DFT results

Within rev-vdW-DF2, monoclinic Se (C2/c, #15) is found to have a shortest Se–X distance (X in the first shell) of 2.364 Å and a d$_{max}$ from Se to its first coordination shell of 2.414 Å.

Within r2SCAN, hexagonal close-packed Al (-1.6% uniaxial deformation along [0001]) (remark: doubtful: the k-mesh, or the interpolation on it, may be too coarse) is found to have an E(ε) − E(0) of 2.825 meV atom⁻¹ and a σ (uniaxial, tension positive) of -3.391 GPa.

VPtSe₃Te (Cm) (ε_biax = +1% in the (100) plane) was studied in r²SCAN+D3(BJ) (remark: doubtful: the average over energy may be far from the value at the Fermi level itself, and can even change the other way), where its density of electronic states g(E) within roughly 0.2 eV on either side of the Fermi level equals 0.223 states/eV per atom and its spin polarization P close to the Fermi level equals 25.39 %.

Sn2TiO4 (P42/mbc) (+1.5% uniaxial strain along [110]) was studied in PBEsol, where its directionally averaged hole effective mass (harmonic mean) equals 0.776 m_0, its E(ε) − E(0) equals 1.000 meV atom⁻¹ and its σ (uniaxial, tension positive) equals 1.621 GPa.

tetragonal Sr$_2$SnO$_4$ (I4/mmm, #139) (at 15 GPa) was studied in LDA, where its volume per atom equals 13.2 Å³ per atom.

Sc2BiS (R-3m) was studied in BLYP, where its density of electronic states g(E) within roughly 0.2 eV on either side of the Fermi level equals 0.561 states/eV per atom and its average Fermi velocity equals 4.005 10⁵ m/s.

Within r2SCAN, tetragonal Hf$_3$WO$_8$ (P-4m2, #115) is found to have a volume per atom of 10.7 Å³ per atom.

tetragonal VMo$_5$Ge$_2$ (P-4m2, #115) was studied in LDA, where its calculated band gap equals 0.00 eV.

orthorhombic Ta$_2$MoO$_8$ (Cmm2, #35) ((100) biaxial strain, ε = +2.4%) was studied in PBEsol, where its directionally averaged hole effective mass (harmonic mean) equals 2.577 m_0, its E(ε) − E(0) equals 17.69 meV atom⁻¹ and its average in-plane stress (tensile positive) equals 8.072 GPa.

orthorhombic BaSr$_3$Cd$_4$Bi$_4$S$_2$ (Amm2, #38) was studied in PBEsol (remark: doubtful), where its density of electronic states g(E) within roughly 0.4 eV on either side of the Fermi level equals 0.354 states/eV per atom.

wurtzite InAs (P6$_3$mc, #186) was studied in SCAN+rVV10, where its formation energy per atom equals -0.29 eV atom⁻¹. Experimentally, InAs (ZnS type, F-43m) has a formation enthalpy of -57.7 kJ/mol (298 K).

rhombohedral ZnAl$_4$As$_4$S (R3m, #160) was studied in LDA, where its calculated band gap equals 1.23 eV.

Within HSE06, hexagonal InGaO$_3$ (strained +2.25% in shear between [1-100] and [0001]) is found to have a calculated lowest direct band-gap energy E$_{dir}$ of 3.517 eV, an E(ε) − E(0) of 1.871 meV atom⁻¹ and a τ of 2.284 GPa. In the lab, unstrained InGaO3 (β-Ga2O3 type, C2/m) shows a band gap of 3.3 eV (approximate).

Ba4AsTe2I (I4/mmm) was studied in PBEsol, where its formation energy per atom equals -1.63 eV atom⁻¹.

rhombohedral Pd$_3$Te$_8$ (R-3, #148) (at 4 GPa) was studied in MS0, where its volume per atom equals 23.2 Å³ per atom.

Within PBEsol, CuAu-ordered InGaP2 (P-4m2) (+2.4% biaxial strain in the (001) plane) (remark: without LO-TO splitting) is found to have a highest-frequency Γ mode without LO–TO splitting of 323 cm-1. Measurements on unstrained InGaP2 (alloy, F-43m) find a highest zone-centre phonon of 372 cm⁻¹ (infrared transmission).

tetragonal Hf$_2$ReRh (P4/mmm, #123) (same cell size and shape as Hf$_2$MnRh) was studied in PET-OMat-S (machine-learned potential), where its bulk modulus B$_0$ equals 245 GPa.

Within PBEsol, orthorhombic Ba$_3$SiAlSn$_2$ (Imm2, #44) (same cell size and shape as Ba$_3$GaAlSn$_2$) is found to have a density of electronic states g(E) within roughly 0.2 eV on either side of the Fermi level of 0.529 states/eV per atom, a VRH shear modulus G of 20.46 GPa, a polycrystalline Young's modulus (Hill) of 50.26 GPa, a polycrystalline Poisson's ratio ν (Hill average) of 0.228, a longitudinal wave velocity of the polycrystalline aggregate of 3.439 km s⁻¹ and an aggregate shear-wave velocity V$_S$ of 2.041 km s⁻¹.

Within rVV10, orthorhombic C$_4$H$_{10}$N$_2$O$_2$ (Pnma, #62) ((100) biaxial strain, ε = +0.8%) is found to have a m$_e$* of 2.20 m_0.

A 2D sheet of BiSbTe$_3$ was studied in PBEsol, where its cell length a equals 4.289 Å, its cell parameter along the b axis equals 7.442 Å, its average nearest-neighbor distance equals 3.013 Å and its geometric thickness (center to center of the outermost atoms) equals 7.442 Å.

CrCo4 (I4/m) was studied in MACE-MPA-0 (machine-learned potential), where its elastic constant C$_{44}$ equals 164.5 GPa, its polycrystalline Poisson's ratio ν (Hill average) equals 0.265, its longitudinal wave velocity of the polycrystalline aggregate equals 6.533 km s⁻¹, its aggregate shear-wave velocity V$_S$ equals 3.694 km s⁻¹ and its elastic Debye temperature θ$_D$ equals 553.3 K.

tetragonal Mg$_5$CrNi$_2$O$_8$ (P4/mmm, #123) was studied in PBEsol, where its density of electronic states g(E) within roughly 0.4 eV on either side of the Fermi level equals 0.214 states/eV per atom, its spin polarization P close to the Fermi level equals -40.01 % and its largest local spin magnetic moment μ$_{spin}$ equals 2.796 Bohr magnetons.

Within r2SCAN, SrAu2Zn2 (P4/nmm) (remark: doubtful) is found to have an elastic Debye temperature θ$_D$ of 147.4 K.

Within mTASK, trigonal CoAuCuBi$_3$ (P-3m1, #164) is found to have a density of electronic states g(E) within roughly 0.4 eV on either side of the Fermi level of 0.538 states/eV per atom.

Within r2SCAN, trigonal Sn$_6$Ge$_5$Si (P3m1, #156) ((0001) biaxial strain, ε = -1.6%) is found to have a cell length a of 4.232 Å, a c-axis length of 21.60 Å, a mass per unit volume of 5.469 g/cm3, an average nearest-neighbor distance of 2.598 Å, a shortest Ge–X distance (X in the first shell) of 2.490 Å and a d$_{max}$ from Ge to its first coordination shell of 2.655 Å.

Within PET-MAD-S 1.6 (machine-learned potential), hexagonal SrAuAs (P-6m2, #187) (at 2 GPa) is found to have a volume per atom of 23.9 Å³ per atom.

Within optB88-vdW, trigonal Mn$_6$CAs$_2$ (P-31m, #162) (at 10 GPa) is found to have a density of electronic states g(E) within roughly 0.2 eV on either side of the Fermi level of 1.197 states/eV per atom, a spin polarization P close to the Fermi level of 1.84 % and a largest local spin magnetic moment μ$_{spin}$ of 0.179 Bohr magnetons.

tetragonal VCu (P4/mmm, #123) was studied in PBEsol, where its formation energy per atom equals 0.12 eV atom⁻¹.

Within r²SCAN+D3(BJ), Ga2PSb (P3m1) (P3m1 order with 12% unlike pairs) (remark: doubtful: it includes the strain energy of another functional's geometry) is found to have a relative energy vs. the P3m1 ordering with 25% heteroatomic pairs of -2.464 meV atom⁻¹.

rhombohedral BaY$_2$FeO$_6$ (R-3, #148) was studied in r2SCAN (remark: doubtful), where its calculated band gap equals 0.00 eV.

triclinic C$_4$Cl$_4$S$_3$ (P-1, #2) was studied in HSE06+D3(BJ), where its volume per atom equals 20.8 Å³ per atom. Experimentally, it has a volume of 21.18 Å³/atom (180 K, diffraction).

GaVSe4 (P-1) was studied in r2SCAN (remark: doubtful: this method may have relaxed the cell to another structure than the given one), where its formation energy per atom equals -0.53 eV atom⁻¹.